DFT results

compound, space group, system, method, remark, result, expt.
La4SnSe2S, No. 139, -, DFT-PBEsol, -, V/N 28.3 A^3/atom, -
CaO, -, strained +1.8% in shear between [110] and [001], B3LYP, -, calculated smallest direct gap 6.027 eV; strain energy Es 1.354 meV per atom; shear stress τ 1.437 GPa, "unstrained CaO (NaCl type, Fm-3m): smallest direct gap 6.88 eV (single crystal, 2 K, direct gap at X point)"
HfNi2P2, No. 164, -, DFT-PBEsol, -, elastic tensor component C44 72.67 GPa; Poisson's ratio (Hill) 0.328; longitudinal wave velocity of the polycrystalline aggregate 5.664 km s⁻¹; transverse wave speed cT in a polycrystalline solid 2.868 km s⁻¹; ΘD (elastic) 398.6 K, -
LuOF, No. 62, -, HSE06+BSE, -, RI at 589 nm (incl. excitons) 1.860, -
YCdCu, No. 107, -, DFT (r2SCAN), -, electron-phonon resistivity at 300 K 31.2 μΩ·cm, -
VRuIrGa, No. 216, pressure: 4.5 GPa, DFT (r2SCAN), -, lattice parameter a 5.980 angstrom; calculated density 12.86 g/cm^3; average nearest-neighbour interatomic distance 2.589 angstrom; d_min(V–first shell) 2.589 angstrom; maximum first-shell bond length around vanadium 2.589 angstrom; volume strain εV -1.666 %, -
Sr3Sc2O7, No. 139, -, MACE-MPA-0 (machine-learned potential), -, bulk modulus B 107 GPa, -
CsRbInBr5, Pmmm, -, DFT-PBEsol, -, average electronic part of the relative permittivity 3.148; mean long-wavelength refractive index 1.774, -
Ta2NbWRu2, No. 65, -3% strain applied along the [001] axis, hybrid DFT (HSE06), without LO-TO splitting, highest-frequency Γ mode without LO–TO splitting 252 cm-1, -
KSbTe2, No. 160, -, DFT (r2SCAN), -, hole effective mass (harmonic mean over directions) 0.817 m_0, -
orthorhombic MgSiN2, No. 33, -1.2% strain applied along the [100] axis, DFT (r2SCAN), without LO-TO splitting, highest-frequency Γ mode without LO–TO splitting 970 cm-1, "unstrained MgSiN2 (wurtzite-derived orthorhombic, Pna21): highest zone-centre phonon 1026 cm⁻¹ (powder, Raman)"
CaAuB, No. 187, in the CaIrB lattice, DFT (r2SCAN), -, density of states within about 0.2 eV of the Fermi energy 0.546 states/eV per atom; polarization-averaged intraband plasma energy 7.066 eV; Drude plasma frequency for light polarized in the basal plane 8.519 eV; Drude plasma frequency for light polarized along c 2.150 eV; directionally averaged resistivity–mean free path product 8.864 10⁻¹⁶ Ω m²; ρλ perpendicular to the c-axis 6.269 10⁻¹⁶ Ω m², -